Calculated properties

Measurements on BaGeMn (P4/nmm) find an ordered moment of 3.7 μB (for Mn, by neutron diffraction). We ran r²SCAN on BaGeMn [P4/nmm] and found that its largest atomic magnetic moment is 4.08 μ_B, its magnetization is 0.00 T, its absolute DOS spin polarization at E<sub>F</sub> is 0.00 % and its energy by which FM order is favored over the best competing order is -217 meV per magnetic atom.
When Al<sub>2</sub>Se<sub>4</sub>V [P-3m1] is calculated with r2SCAN+rVV10, the largest atomic magnetic moment is 2.41 μ_B, the magnetization is 0.00 T and the energy by which FM order is favored over the best competing order is -51 meV per magnetic atom.
When CoF<sub>6</sub>Mo [R-3] is calculated with r2SCAN+U+rVV10, the largest atomic magnetic moment is 2.64 μ_B, the magnetization is 0.11 T and the energy by which FM order is favored over the best competing order is -27 meV per magnetic atom.
When GeRu2O5 [P21] is calculated with r²SCAN, the largest atomic magnetic moment is 1.07 μ_B, the magnetization is 0.04 T, the absolute DOS spin polarization at E<sub>F</sub> is 18 % and the energy by which FM order is favored over the best competing order is -80 meV per magnetic atom.
We ran r2SCAN+U on CoF<sub>6</sub>Nb [I4/m] and found that its largest atomic magnetic moment is 2.60 μ_B, its magnetization is 0.00 T and its energy by which FM order is favored over the best competing order is -3 meV per magnetic atom.
We ran r2SCAN+U on CaFe2O3 [Pmmn] and found that its largest atomic magnetic moment is 3.32 μ_B, its magnetization is 0.00 T and its energy by which FM order is favored over the best competing order is -71 meV per magnetic atom.
When CoN<sub>5</sub>Ti<sub>2</sub>Y<sub>2</sub> [C2/m] is calculated with r²SCAN (remark: the magnetic order is undecided), the largest atomic magnetic moment is 1.74 μ_B, the magnetization is 0.00 T, the absolute DOS spin polarization at E<sub>F</sub> is 0.00 % and the energy by which FM order is favored over the best competing order is -3 meV per magnetic atom.
We ran r2SCAN+U on NiO<sub>6</sub>Sc<sub>3</sub> [P-1] and found that its largest atomic magnetic moment is 1.02 μ_B, its magnetization is 0.10 T and its energy by which FM order is favored over the best competing order is 1 meV per magnetic atom.
We ran r²SCAN on CoIrTi<sub>4</sub> [C2/m] and found that its largest atomic magnetic moment is 1.37 μ_B, its magnetization is 0.10 T, its absolute DOS spin polarization at E<sub>F</sub> is 7 % and its energy by which FM order is favored over the best competing order is 13 meV per magnetic atom.
When BaCoN [Pnma] is calculated with r²SCAN, the largest atomic magnetic moment is 1.46 μ_B, the magnetization is 0.00 T and the absolute DOS spin polarization at E<sub>F</sub> is 0.00 %.
We ran r²SCAN on MgFeTe2 [P-3m1] and found that its largest atomic magnetic moment is 3.41 μ_B, its magnetization is 0.00 T and its energy by which FM order is favored over the best competing order is -32 meV per magnetic atom.
When B<sub>4</sub>GdHf [P6/mmm] is calculated with r²SCAN, the largest atomic magnetic moment is 7.07 μ_B, the magnetization is 0.00 T, the absolute DOS spin polarization at E<sub>F</sub> is 0.00 % and the energy by which FM order is favored over the best competing order is -13 meV per magnetic atom.
When Mo2SiO5 [I41/amd] is calculated with HSE06, the largest atomic magnetic moment is 1.60 μ_B and the magnetization is 0.00 T.
We ran r²SCAN on C<sub>10</sub>Ca<sub>2</sub>Mg<sub>7</sub>N<sub>20</sub>Tc [P-3m1] (remark: the magnetic order is undecided) and found that its largest atomic magnetic moment is 0.79 μ_B, its magnetization is 0.03 T, its absolute DOS spin polarization at E<sub>F</sub> is 99 % and its energy by which FM order is favored over the best competing order is 0.0 meV per magnetic atom.
When Al<sub>5</sub>Be<sub>20</sub>CoFe<sub>4</sub> [I-4] is calculated with r²SCAN, the largest atomic magnetic moment is 1.76 μ_B, the magnetization is 0.00 T and the absolute DOS spin polarization at E<sub>F</sub> is 0.00 %.
We ran r²SCAN on FeGeMo [Pnma] and found that its largest atomic magnetic moment is 2.69 μ_B, its magnetization is 0.00 T, its absolute DOS spin polarization at E<sub>F</sub> is 0.00 % and its energy by which FM order is favored over the best competing order is -27 meV per magnetic atom.
We ran r2SCAN+U+rVV10 on BiCoGeO<sub>5</sub> [Pm] and found that its largest atomic magnetic moment is 2.85 μ_B, its magnetization is 0.00 T and its energy by which FM order is favored over the best competing order is -198 meV per magnetic atom.
When BaCo<sub>2</sub>O<sub>3</sub> [Cmc2<sub>1</sub>] is calculated with r2SCAN+U, the largest atomic magnetic moment is 2.43 μ_B, the magnetization is 0.00 T and the energy by which FM order is favored over the best competing order is -51 meV per magnetic atom.
When Bi<sub>3</sub>InMnSc [C2/m] is calculated with r2SCAN+rVV10, the largest atomic magnetic moment is 4.11 μ_B, the magnetization is 0.00 T, the absolute DOS spin polarization at E<sub>F</sub> is 0.00 % and the energy by which FM order is favored over the best competing order is -17 meV per magnetic atom.
We ran r2SCAN+U on Cu<sub>9</sub>Fe<sub>3</sub>Mg<sub>8</sub>O<sub>27</sub>Sb<sub>4</sub> [P1] and found that its largest atomic magnetic moment is 4.03 μ_B, its magnetization is 0.10 T and its energy by which FM order is favored over the best competing order is -207 meV per magnetic atom.
When MnO<sub>7</sub>RuS [P-1] is calculated with r2SCAN+U+rVV10, the largest atomic magnetic moment is 3.36 μ_B and the magnetization is 0.00 T.
When B<sub>4</sub>CoTa<sub>3</sub> [Pmmn] is calculated with r²SCAN (remark: the magnetic order is undecided), the largest atomic magnetic moment is 1.31 μ_B, the magnetization is 0.00 T, the absolute DOS spin polarization at E<sub>F</sub> is 0.00 % and the energy by which FM order is favored over the best competing order is -3 meV per magnetic atom.
When Gd3Y5O12 [P1] is calculated with r²SCAN (remark: the magnetic order is undecided), the largest atomic magnetic moment is 6.85 μ_B, the magnetization is 0.27 T and the energy by which FM order is favored over the best competing order is -2 meV per magnetic atom.
When Mg3Fe13V8O32 [C2/m] is calculated with r2SCANh (remark: the magnetic order is undecided), the largest atomic magnetic moment is 3.72 μ_B and the magnetization is 0.00 T.